Simulation summary

Compound, Symmetry, System, Theory, Remark, Calculated Eg [eV], expt.
Pb2ZrTiO6, P21/c, -, GGA-PBE, -, 1.3, -
Pd6GeSi2, P-62m, -, r²SCAN+rVV10, -, 0.0, -
K3ClBr2, "P3m1, trigonal", "ordered, space group P3m1, 31% unlike pairs", HSE06@PBE, -, 5.5, -
ordered W0.5Mo0.5SeTe, "P3m1, trigonal", -, HSE06@PBE, -, 1.0, -
ordered ZnTe0.25Se0.75, "P-43m, cubic", at 4 GPa, HSE06@PBE, -, 2.1, -
Cr3Pb, "Pm-3n, cubic", -, GGA-PBEsol, doubtful, 0.0, -
Sr2TiZnO6, "P4/mmm, tetragonal", -, GGA-PBEsol, -, 0.0, -
W3S5Se, -, "sheet, +2.25% uniaxial strain along a shortest lattice vector, other dimensions held", GFN1-xTB (tight binding), -, 1.9, -
Ga2NP, "P-6m2, hexagonal", -, r²SCAN+D3(BJ), -, 0.0, -
ZrS2, -, sheet, HSE, -, 2.1, -
Cs6OCl4, R-3c, "+1.6% uniaxial strain along [11-20], other dimensions held", PBE0@PBE, -, 4.4, -
BiIn3O6, "R3, rhombohedral", "(11-20)-plane biaxial strain: +2%, cell clamped out of plane", GGA-PBEsol, -, 1.7, -
o-hafnium oxide, "Pca21, orthorhombic", "under uniaxial strain of -2.4% in the [010] direction, other dimensions fixed", GGA-PBE, -, 4.4, unstrained HfO2 (phase not stated): band gap = 5.55 eV
Hg7SSe6, "Imm2, orthorhombic", -, PBE+D3(BJ), -, 0.0, -
InAl7P5As3, Cm, -, vdW-DF-C09, -, 1.4, -
cubic zirconia, "Fm-3m, cubic", -, GGA-PBE, -, 3.3, "band gap = 5.8 eV (cubic fluorite, indirect)"
SrSnO2, "Cmc21, orthorhombic", -, DFT-LDA, -, 1.1, -
MoSn2, "I4/mmm, tetragonal", -, r²SCAN, -, 0.0, -
Ge4SSe3, Pm, -, HSE06@PBE, -, 1.3, "GeS0.25Se0.75 (alloy, Pnma): band gap = 1.27 eV (nanostructure, diffuse reflectance)"
ZnMnSeS, P3m1, +0.8% biaxial strain in the (0001) plane, GGA-PBE, doubtful: the gap is so narrow that the bands may be crossed or inverted, 0.1, -
Al2AsSb, R3m, +2% biaxial strain in the (11-20) plane, GW (G0W0@PBE), -, 0.9, -
HfPtS2Se2, "P2/m, monoclinic", -, GW (G0W0@PBE), -, 1.2, -
Sn2Al, I4/mmm, -4.5% uniaxial strain along [110], PBE+D3, -, 0.0, -
Sc2O3 (scandium oxide), "P-3m1, trigonal", -, SCAN, -, 4.0, "Sc2O3 (bixbyite, Ia-3): band gap = 6.3 eV"
ZrTaNb2N4, "P-6m2, hexagonal", "under uniaxial strain of +3% in the [0001] direction, other dimensions fixed", AM05, -, 0.0, -
ordered WGe0.5Si1.5, "Amm2, orthorhombic", [100] axis strained uniaxially by -2%, GGA-PBEsol, -, 0.0, -
LiZnSb (lithium zinc antimonide), "P63mc, hexagonal", [010] axis strained uniaxially by +2.4%, GGA-PBE, -, 0.3, -
NaPt2, "Fd-3m, cubic", constrained to the CaPt2 lattice, WC, -, 0.0, -
Cu2NiSe3, P-6m2, at 4.5 GPa, rVV10, -, 0.0, -
Sc2YInN4, "Pmm2, orthorhombic", -, HSE, -, 1.8, -
ordered Cd0.25Zn0.75S, "P3m1, trigonal", [0001] axis strained uniaxially by +2.4%, WC, -, 1.2, "Cd0.25Zn0.75S (alloy, P63mc): band gap = 3.2 eV (film, optical absorption)"
HfSiC2, "P63mc, hexagonal", [11-20] axis strained uniaxially by +1.5%, HSE06@PBE, -, 2.0, -